| Formula | Space group | Case | experiment | Method | Remark | Result |
|---|---|---|---|---|---|---|
| ordered ZnSe<sub>0.5</sub>Te<sub>0.5</sub> | P-4m2, no. 115 | biaxial ε<sub>∥</sub> = -3.6%, (001) plane | unstrained ZnSe0.5Te0.5 (alloy, F-43m): band gap 2.12 eV | PBE0@PBE | - | calculated band gap E<sub>g</sub> 2.56 eV |
| zinc-blende ZnS | F-43m, no. 216 | - | electron mobility 0.014 m²/(V s) (zincblende, 293 K), hole mobility 0.001 m²/(V s) (cubic, 298 K) | PBEsol on HSE06 bands + SOC | - | isotropic average of the electron mobility at room temperature 463.3 cm²/Vs; electron mobility (strain-plane average, 300 K) 463.3 cm²/Vs; electron mobility perpendicular to the strained plane at room temperature 463.3 cm²/Vs; isotropically averaged hole mobility (T = 300 K) 47.62 cm²/Vs; mean in-plane hole mobility at room temperature (plane of strain) 47.62 cm²/Vs; hole mobility μ<sub>h</sub> normal to the plane of strain at room temperature 47.62 cm²/Vs |
| PtRhMo<sub>2</sub> | P4mm, no. 99 | - | - | DFT-r2SCAN | - | mean atomic volume 15.0 Å³ per atom |
| AlCuTi | F-43m, no. 216 | - | - | DFT-PBEsol | - | theoretical density 4.841 g cm⁻³; ⟨d<sub>NN</sub>⟩ 2.489 angstrom; a-axis length 5.748 angstrom; average Ti-site bond length (4 nearest neighbors) 2.489 angstrom |
| D022 Al<sub>3</sub>Ta | - | - | resistivity 141.9 μΩ cm | DFT-r2SCAN | doubtful | ab-plane electron-phonon resistivity at room temperature 22.65 μΩ cm; c-axis ρ<sub>e</sub>-ph at room temperature 23.73 μΩ cm; electron-phonon coupling constant λ 0.107; mean free path of electrons at room temperature 34.17 nm |
| alpha-Ti | - | biaxially strained by -3.6% in the (0001) plane, cell otherwise fixed | - | spline MEAM (force field) | - | lowest Γ-point phonon frequency excluding acoustic modes (imaginary reported as negative) 123.4 1/cm |
| smithsonite (ZnCO3) | R-3c | - | thermal conductivity 3.43 W/(m K) (polycrystal, 97% dense, 308 K, steady state), thermal conductivity 3.47 W/(m K) (polycrystal, 308 K, Birch-type apparatus on machined disks), thermal conductivity 2.56 W/(m K) (smithsonite, 298 K) | PET-OMAD-S (machine-learned potential) | - | average lattice thermal conductivity at room temperature 4.743 W/(m·K); κ<sub>L</sub> perpendicular to c at room temperature 4.551 W/(m·K); c-axis component of the lattice thermal conductivity tensor at room temperature 5.127 W/(m·K); average κ<sub>L</sub> at room temperature (isotopically pure) 4.811 W/(m·K) |
| Nb | Im-3m | at 4 GPa | Nb (Im-3m) at ambient pressure: volume 18.56 Å³/atom (diffraction) | EAM (force field) | - | mean atomic volume 17.7 Å³ per atom |
| ordered AlP<sub>0.5</sub>As<sub>0.5</sub> | R-3m, no. 166 | - | - | DFT-PBEsol | - | enthalpy of formation -0.30 eV atom⁻¹ |
| B1 ZrC | - | at 6 GPa | ZrC (Fm-3m) at ambient pressure: shear modulus 170 GPa (single crystal), Poisson's ratio 0.2; ZrC (cubic, Fm-3m) at ambient pressure: Young's modulus 414 GPa, C11 472 GPa (single crystal, 298 K); ZrC (rock salt, Fm-3m) at ambient pressure: C12 98.7 GPa (single crystal), C44 159.3 GPa (single crystal) | PET-OMAD-S (machine-learned potential) | - | Hill-averaged shear modulus G<sub>H</sub> 147.7 GPa; Young's modulus (Voigt–Reuss–Hill average) 365.4 GPa; elastic modulus C<sub>11</sub> 524.9 GPa; elastic modulus C<sub>12</sub> 84.83 GPa; elastic modulus C<sub>44</sub> 112.5 GPa; ν<sub>H</sub> 0.237 |
| A15 Mo3Ge | Pm-3n | - | - | DFT (LDA) | - | D(E) averaged from about 0.2 eV below to about 0.2 eV above E<sub>F</sub> 0.511 states/eV per atom |
| RuIrSi2 | P4/mmm | on the lattice of RuCoSi2 | - | DFT-r2SCAN | - | ⟨d<sub>NN</sub>⟩ 2.451 angstrom; average Ir-site bond length (8 nearest neighbors) 2.474 angstrom |
| body-centered cubic Mo | - | strained +2.25% in shear between [110] and [001] | Mo (bcc, Im-3m): electron–phonon coupling constant 0.41 (by McMillan's formula, Coulomb pseudopotential taken as 0.13) | DFT-PBEsol | - | electron-phonon coupling constant λ 0.432; mean free path of electrons at room temperature 12.61 nm |
| Ca<sub>3</sub>PCl<sub>3</sub> perovskite | - | - | - | DFT-PBEsol | - | calculated lowest direct band-gap energy E<sub>dir</sub> 1.657 eV |
| beta1-Ni<sub>3</sub>Si | - | -1.6% uniaxial deformation along [111] | - | PET-MAD-S 1.6 (machine-learned potential) | - | lowest Γ-point phonon frequency excluding acoustic modes (imaginary reported as negative) 208.3 1/cm |
| AgIrW<sub>2</sub> | Pmm2, no. 25 | - | - | DFT-r2SCAN | - | compression modulus 285 GPa |
| B2 RuTi | - | at 9 GPa | RuTi (Pm-3m) at ambient pressure: volume 14.47 Å³/atom (diffraction) | DFT-PBEsol | - | mean atomic volume 13.6 Å³ per atom |
| Ru<sub>3</sub>Zr | Pm-3m, no. 221 | - | - | DFT-PBE | - | mean atomic volume 15.4 Å³ per atom |
| ordered Mg<sub>0.5</sub>Zn<sub>0.5</sub>Se | P3m1, no. 156 | biaxial ε<sub>∥</sub> = -1%, (0001) plane | - | DFT (LDA) | - | electron effective mass 0.13 mₑ |
| GaInScN<sub>3</sub> | P3m1, no. 156 | biaxial ε<sub>∥</sub> = +2.25%, (0001) plane | - | GW (G₀W₀@LDA) | - | calculated band gap E<sub>g</sub> 2.23 eV |
| Ag<sub>2</sub>Na | Fd-3m, no. 227 | - | - | PET-OMAD-S (machine-learned potential) | - | enthalpy of formation -0.05 eV atom⁻¹ |
| Ga<sub>4</sub>NAs<sub>3</sub> | P-43m, no. 215 | - | - | vdW-DF2 | - | D(E) averaged from about 0.2 eV below to about 0.2 eV above E<sub>F</sub> 0.184 states/eV per atom |
| fcc Cu | - | - | C44 75.4 GPa (fcc), Poisson's ratio 0.343 (annealed), longitudinal speed of sound 4759 m/s (annealed), transverse speed of sound 2.26 km/s (polycrystal, 293 K), Debye temperature 343 K (low-temperature value) | DFT (LDA) | - | elastic modulus C<sub>44</sub> 97.30 GPa; ν<sub>H</sub> 0.347; polycrystalline longitudinal sound velocity 5.271 km/s; polycrystalline transverse sound velocity 2.549 km/s; Debye characteristic temperature from elastic data 383.8 K |
| Ca<sub>4</sub>S<sub>3</sub>O | Pm-3m, no. 221 | - | - | DFT-PBEsol | doubtful: the cell and its end members may not have kept one structure | alloy formation enthalpy from the Fm-3m parent compounds CaO and CaS 178.3 meV per atom |
| rock-salt ScSe | - | +1.5% uniaxial deformation along [110] | - | DFT-PBEsol | doubtful | electron-phonon coupling constant λ 1.153; mean free path of electrons at room temperature 1.949 nm |
| ZnTe | F-43m | - | band gap 2.28 eV (cubic, 300 K, direct) | GW (G₀W₀@PBE) | - | calculated band gap E<sub>g</sub> 2.30 eV |
| MgO | Fm-3m, no. 225 | biaxial ε<sub>∥</sub> = +2%, (111) plane | unstrained MgO (Fm-3m): volume 9.34 Å³/atom (diffraction) | rigid-ion Morse (force field) | - | mean atomic volume 9.8 Å³ per atom |
| K<sub>4</sub>HBr<sub>3</sub> | Pm-3m, no. 221 | - | - | PET-OMAD-S (machine-learned potential) | - | mean atomic volume 33.4 Å³ per atom |
| ordered HgS<sub>0.5</sub>Se<sub>0.5</sub> | P3m1, no. 156 | using the Cd<sub>2</sub>SSe cell parameters | - | DFT-PBEsol | - | ⟨d<sub>NN</sub>⟩ 2.554 angstrom; average Hg-site bond length (4 nearest neighbors) 2.583 angstrom |
| TiSc<sub>2</sub>B<sub>6</sub> | R-3m, no. 166 | - | - | DFT-PBEsol | - | D(E) averaged from about 0.4 eV below to about 0.4 eV above E<sub>F</sub> 0.270 states/eV per atom; Hill-averaged shear modulus G<sub>H</sub> 225.0 GPa; Young's modulus (Voigt–Reuss–Hill average) 503.2 GPa; highest Gamma-point phonon wavenumber of the calculated cell 831.6 1/cm; alloy formation enthalpy from the P6/mmm parent compounds TiB<sub>2</sub> and ScB<sub>2</sub> 17.45 meV per atom; ν<sub>H</sub> 0.118 |
| Zr2TiC3 | I4/mmm | - | - | DFT (LDA) | - | enthalpy of formation -0.87 eV atom⁻¹ |
| fluorite CdF2 | Fm-3m | +0.75% biaxial strain in the (001) plane | unstrained CdF2 (Fm-3m): highest zone-centre phonon 315 cm⁻¹ (300 K, Raman scattering) | DFT-PBEsol | without LO-TO splitting | ω<sub>max</sub>(Γ) 309 1/cm |